{"formula": "TiTaB2", "sg": "P21/m", "case": "(111) surface", "xc": "r2SCAN", "work function [eV]": 4.75}
{"formula": "ordered Hf2Ni2GaSb0.5As0.5", "sg": "No. 5", "xc": "r2SCAN", "shear modulus [GPa]": 86, "Young's modulus [GPa]": 215}
{"formula": "diantimony tetroxide (SbO2)", "sg": "No. 155", "xc": "r2SCAN+rVV10", "plasma frequency along a [eV]": 1.98, "plasma frequency along b [eV]": 1.98, "plasma frequency along c [eV]": 1.99, "highest plasma frequency of any direction [eV]": 1.99}
{"formula": "Ca1 Ge2 O5", "sg": "No. 55", "xc": "r2SCAN with the gap of HSE06, with independent particles", "film's extinction coefficient k at 193 nm": 0.20, "film's refractive index n at 193 nm": 2.18}
{"formula": "rhombohedral LAO", "case": "temperature: 300", "xc": "Boltzmann equation in PET-MAD, on a structure that the potential relaxed and DFT didn't", "mean lattice thermal conductivity at 300 K by the Boltzmann equation in a learned potential [W/(m K)]": 11.83, "lattice thermal conductivity in its best direction at 300 K by the Boltzmann equation in a learned potential [W/(m K)]": 12.92, "lattice thermal conductivity in its worst direction at 300 K by the Boltzmann equation in a learned potential [W/(m K)]": 11.29, "ratio of the best direction's lattice thermal conductivity to the worst's at 300 K by the Boltzmann equation in a learned potential": 1.14, "mean lattice thermal conductivity with one isotope of each element at 300 K by the Boltzmann equation in a learned potential [W/(m K)]": 11.84, "mean width of the phonons, as a share of their frequency, at 300 K by the Boltzmann equation in a learned potential [%]": 2.07, "observed": "thermal conductivity 11.5 W/(m K) (295 K, dc heated bar)"}
{"formula": "Ir1 Os2 W1", "sg": "No. 63", "xc": "r2SCAN", "shear modulus [GPa]": 243, "Young's modulus [GPa]": 603}
{"formula": "VMoO5F", "sg": "P21", "xc": "r2SCAN", "volume [Å³/atom]": 12.8}
{"formula": "6R-tantalum(IV) sulfide", "sg": "No. 160", "xc": "r2SCAN+rVV10", "remark": "the magnetic order is undecided", "magnetic moment [μB/atom]": 0.00}